Formula, Space group, Case, Theory, Remark, Result, observed
As₃In₆P₂Sb, #157, uniaxial strain ε = -1% along [0001], GFN1-xTB (tight binding), -, mean atomic volume 28.2 Å^3/atom, -
manganese nickel arsenide (MnNiAs₂), #164, -1.2% (0001) biaxial strain, optB88-vdW, not the ground state, average DOS within approximately ±0.2 eV of the Fermi level 0.572 states/eV per atom; average electron speed at the Fermi level 4.725 10⁵ m/s; DOS spin polarization near E_F -24.01 %; highest spin moment of any atom 2.441 μ_B, -
SnS, F-43m, -, GGA-PBEsol, -, crystal density 3.802 g/cc; mean nearest-neighbor separation 2.776 Å; unit-cell parameter a 6.410 Å; minimum nearest-neighbour distance for Sn 2.776 Å, "SnS (herzenbergite, Pnma): density = 5.197 g/cm³ (calculated from cell, X-ray)"
yttrium scandium indium nitride (YSc₂InN₄), #25, -, GGA-PBEsol, -, computed E_g 0.68 eV, -
aluminum indium antimonide (AlInSb₂), #216, -, GGA-PBE, doubtful: it includes the strain energy of another functional's geometry, E_form -0.10 eV atom⁻¹, -
magnesium zirconium oxide (Mg₂ZrO₄), #227, -, LDA, -, E_form -3.31 eV atom⁻¹, -
silver tantalum oxide (AgTaO₃), #161, -, MACE-MPA-0+D3(BJ) (machine-learned potential), -, mean atomic volume 12.3 Å^3/atom, volume = 12.10 Å³/atom (diffraction)
hafnium oxide (HfO₂), #152, -, GGA-PBEsol, -, crystal density 4.793 g/cc; mean nearest-neighbor separation 1.936 Å; unit-cell parameter a 6.128 Å; length of lattice vector c 6.728 Å; mean bond length between the Hf site and its 4 nearest neighbours 1.936 Å, HfO2 (phase not stated): density = 10 g/cm³
titanium chloride (TiCl₂), #164, under 0.5 GPa pressure, PBE+D3(BJ), -, unit-cell parameter a 3.234 Å; length of lattice vector c 6.197 Å; crystal density 3.514 g/cc; mean nearest-neighbor separation 2.458 Å; shortest Cl–neighbor distance in the first coordination shell 2.458 Å; longest Cl–neighbour distance in the first coordination sphere 2.458 Å, "TiCl2 (P-3m1) at ambient pressure: a = 3.561, c = 5.875 Å, density = 3.13 g/cm³ (298 K, printed as relative density)"
As, C2/m, -, PBE+D3(BJ), -, bulk modulus 87 GPa, As (R-3m): bulk modulus = 59 GPa
Hf₂N₂O, #139, -, GGA-PBE, -, mean atomic volume 17.1 Å^3/atom, -
GeSi₃, #156, -1.5% (0001) biaxial strain, Tersoff (force field), without LO-TO splitting, ω_max(Γ) 536 cm-1, "Si0.75Ge0.25 (diamond-type random alloy, Fd-3m): highest zone-centre phonon = 502 cm⁻¹ (film, 300 K, Raman scattering)"
sodium yttrium fluoride (NaYF₄), #166, -, PET-MAD-S 1.6 (machine-learned potential), -, lowest ω_opt(Γ) (< 0 if imaginary) 113.3 cm-1, -
C₂HfSi, #115, -, GGA-PBEsol, -, mean atomic volume 12.9 Å^3/atom, -
Cl₅IPbSnTl₂, #47, -, PET-MAD-S 1.6+D3(BJ) (machine-learned potential), -, mean atomic volume 36.1 Å^3/atom, -
magnesium hafnium oxide (Mg₃Hf₂O₇), #36, -, PBE0, -, computed E_g 6.95 eV, -